Computed values

According to r²SCAN, ScWC2 in R-3m has a spin polarisation of the current, negative for the minority spin of 0.00 %, a lowest plasma frequency of any direction of 4.98 eV, a highest plasma frequency of any direction of 5.34 eV, a resistivity times mean free path of 10.2 10⁻¹⁶ Ω m², a resistivity times mean free path, along the best axis of 9.9 10⁻¹⁶ Ω m² and a resistivity times mean free path, along the worst axis of 10.7 10⁻¹⁶ Ω m².
At the r²SCAN level, tetragonal Nb9AuIn in I4mm shows a bulk modulus of 170 GPa.
According to r²SCAN, tetragonal Cu6Zn6Ge in I4/mmm has a volume of 13 Å³ per atom.
According to r²SCAN+rVV10, In7As5S3 in Cm has a shear modulus of 18 GPa and a Young's modulus of 47 GPa.
At the r²SCAN+rVV10 level, orthorhombic Sc3SbTe2 (1 0 5) in Immm shows a work function of 3.3 eV.
At the r²SCAN level, C40 tantalum disilicide in P6222 shows a formation energy of -0.5 eV per atom. Experiment gives it a formation enthalpy of -27.9 kcal/mol (298 K).
According to r²SCAN+rVV10, rhombohedral BiInS2 (10-17) in R-3m (remark: perhaps lowered by a distortion) has a surface energy of 0.3 J/m².
At the r²SCAN+rVV10 level, rhombohedral Ag3Au3Ta2Te8 in R3m shows a magnetic moment of 0.0 μB per atom.
At the r²SCAN level, cubic Li2PtSi in F-43m shows a magnetic moment of 0.0 μB per atom.
According to HSE, tetragonal AgHg2GaS4 in I-42m has a calculated band gap of 1.2 eV.
At the r²SCAN, for the best-conducting or the mean polarisation level, hexagonal SrMg3Zn2 in P6/mmm shows an energy of the lowest plasmon for the best-conducting or the mean polarisation of 10.64 eV.
According to r²SCAN, trigonal LiPd2Be15 (10-10) in P3m1 has a surface energy of 2.1 J/m².
According to r²SCAN, monoclinic zinc diarsenide (ZnAs2) in C2/c has a volume of 23 Å³ per atom. Experiment gives ZnAs2 (P21/c) a volume of 23.29 Å³/atom (diffraction).
According to Boltzmann equation in PET-MAD, on a structure that the potential relaxed and DFT didn't, triclinic Mg4Zr15O34 in P-1 (temperature: 300) has a mean lattice thermal conductivity at 300 K by the Boltzmann equation in a learned potential of 1.64 W/(m K), a lattice thermal conductivity in its best direction at 300 K by the Boltzmann equation in a learned potential of 1.69 W/(m K), a lattice thermal conductivity in its worst direction at 300 K by the Boltzmann equation in a learned potential of 1.58 W/(m K), a ratio of the best direction's lattice thermal conductivity to the worst's at 300 K by the Boltzmann equation in a learned potential of 1.07, a mean lattice thermal conductivity with one isotope of each element at 300 K by the Boltzmann equation in a learned potential of 1.64 W/(m K) and a mean width of the phonons, as a share of their frequency, at 300 K by the Boltzmann equation in a learned potential of 5.30 %.
At the r²SCANh level, Cs4MgCd2BeAu4Te8 in C222 shows a volume of 36 Å³ per atom.
At the r²SCAN level, NiCuAl3 in P-3m1 shows a bulk modulus of 132 GPa.